Computed values

tetragonal TiTa4Mn5 [P4/mmm, #123]; PET-OMat-S (machine-learned potential); volume: 14 Å³/atom
Ca3SrTa2O9 [P-3m1]; HSE; calculated smallest direct gap: 4.627 eV
ScGe3O6H3 [R3m]; GGA-PBEsol; formation energy: -1.4 eV/atom
N [Immm], at 4.5 GPa; vdW-DF-cx; volume: 14 Å³/atom
Ge6SiC [P3m1]; rSCAN; density of states within about 0.2 eV of the Fermi level: 0.059 states/eV per atom
tetragonal Pd5Au2Cu [I4/mmm, #139]; GGA-PBEsol; density of states within about 0.2 eV of the Fermi level: 1.042 states/eV per atom
monoclinic NaAgMnTe2 [Cm, #8]; LDA; net magnetic moment: 0.0 μB/atom
monoclinic Ca2ZnIn2 [C2/m, #12]; SevenNet-l3i5 (machine-learned potential); volume: 27 Å³/atom
Ni2CuSn [Fm-3m], +2% uniaxial strain along [110]; PET-OMat-S (machine-learned potential); volume: 13 Å³/atom; vs measured: unstrained Ni2CuSn (Fm-3m): volume 13.05 Å³/atom (diffraction)
MnFe2Ni [P4/mmm]; r2SCAN+rVV10; calculated band gap: 0.0 eV
Mn6BSi2 [P-62m], no spin; GGA-PBEsol; volume: 10 Å³/atom
trigonal BeZn2Se2Te [P3m1, #156], +1.5% biaxial strain in the (10-10) plane; PET-OMAD-S+D3(BJ) (machine-learned potential); volume: 22 Å³/atom
cubic NiHgC6N6 [Fm-3m, #225]; GGA-PBEsol; lowest optical phonon at the zone centre (negative if imaginary): 21.72 cm⁻¹; mean electronic relative permittivity: 2.729; long-wavelength refractive index (mean over directions): 1.652; birefringence (extraordinary less ordinary index): 0.000
rhombohedral ScGa3Al3Sb7 [R3m, #160]; vdW-DF2 (remark: doubtful: it includes the strain energy of another functional's geometry); formation energy: -0.2 eV/atom
tetragonal HfAgSi2 [P4/nmm, #129]; SevenNet-l3i5 (machine-learned potential); volume: 17 Å³/atom
rhombohedral Pb4S2SeTe [R3m, #160], R3m order with 10% unlike pairs; SevenNet-0 (machine-learned potential); transverse speed of sound in a polycrystal: 1.626 km/s; elastic Debye temperature: 174.4 K
rhombohedral Cs3Rb2CuBiSb [R3m, #160], at 2 GPa; PBE0; calculated band gap: 2.3 eV
In3Ga4P6As [Cm], -2.25% biaxial strain in the (100) plane; HSE; calculated smallest direct gap: 1.901 eV
beta-beryllium oxide, +1% biaxial strain in the (100) plane; Tersoff (force field) (remark: doubtful: the cell isn't fully relaxed); volume: 8 Å³/atom; vs measured: unstrained BeO (P42/mnm): volume 6.97 Å³/atom (diffraction)
monoclinic TaVCo2 [P21/m, #11], at 8 GPa; r²SCAN; volume: 13 Å³/atom
tetragonal Ga4AlAs5 [I-4, #82], +1% biaxial strain in the (001) plane; MACE-MPA-0 (machine-learned potential); volume: 24 Å³/atom
alpha-KrF2 [I4/mmm], at 0.5 GPa; DD-RSH-CAM; calculated smallest direct gap: 8.985 eV
trigonal Ta2Ni12Si7 [P-3, #147]; LDA; density of states within about 0.4 eV of the Fermi level: 0.581 states/eV per atom
CeCoNiSb2 [P4/nmm]; GGA-PBEsol (remark: doubtful); density of states within about 0.2 eV of the Fermi level: 1.621 states/eV per atom